Simulation summary

Calculations on InGaPSb (No. 160) (+0.75% biaxial strain in the (0001) plane) with DFT-PBEsol yield a length of lattice vector a of 4.271 Å, a unit cell dimension c of 20.66 Å, a mass density of 5.149 g/cc, an avg. NN distance rNN of 2.483 Å, a min. Ga–1NN distance of 2.356 Å and a distance from gallium to the furthest atom in its first coordination sphere of 2.629 Å. Calculations on Ga3AlPAs3 (No. 8) with DFT-PBE yield a length of lattice vector a of 13.33 Å, a lattice constant b of 4.020 Å, a unit cell dimension c of 6.961 Å, a mass density of 4.449 g/cc, an avg. NN distance rNN of 2.437 Å and a lattice parameter β (conventional cell) of 100.0 deg. Calculations on the potassium calcium cobalt fluoride K2CaCo2F8 (No. 166) with PBE+U yield a length of lattice vector a of 6.153 Å and a unit cell dimension c of 20.45 Å. With DFT-PBE, we obtain for hcp elemental sodium a length of lattice vector a of 3.710 Å, a unit cell dimension c of 6.230 Å, a mass density of 1.028 g/cc and an avg. NN distance rNN of 3.710 Å. When Na (P63/mmc) is measured, a = 3.767, c = 6.154 Å (α) and the density is 1.009 g/cm³ (hcp, 5 K, X-ray). Calculations on PbB2GeO6 (No. 148) with DFT-PBEsol yield a length of lattice vector a of 4.805 Å, a unit cell dimension c of 16.54 Å, a mass density of 5.987 g/cc and an avg. NN distance rNN of 1.550 Å. With DFT-PBE, we obtain for the indium gallium aluminum nitride In3GaAl2N6 (No. 8) a length of lattice vector a of 12.38 Å, a lattice constant b of 3.347 Å, a unit cell dimension c of 8.028 Å, a mass density of 5.709 g/cc, an avg. NN distance rNN of 1.997 Å and a lattice parameter β (conventional cell) of 105.1 deg. With DFT-PBE, we obtain for ordered In0.5Al1.5O3 (No. 148) a length of lattice vector a of 4.996 Å, a unit cell dimension c of 27.14 Å, a mass density of 4.955 g/cc and an avg. NN distance rNN of 1.912 Å. Calculations on layered perovskite La2Ag2Ti3O10 (at 7.5 GPa) with DFT (LDA) yield a length of lattice vector a of 3.758 Å, a unit cell dimension c of 27.18 Å, a mass density of 6.895 g/cc, an avg. NN distance rNN of 1.957 Å, a min. O–1NN distance of 1.722 Å and a distance from oxygen to the furthest atom in its first coordination sphere of 1.934 Å. When La2Ag2Ti3O10 (I4/mmm) at ambient pressure is measured, a = 3.825, c = 28.884 Å (diffraction).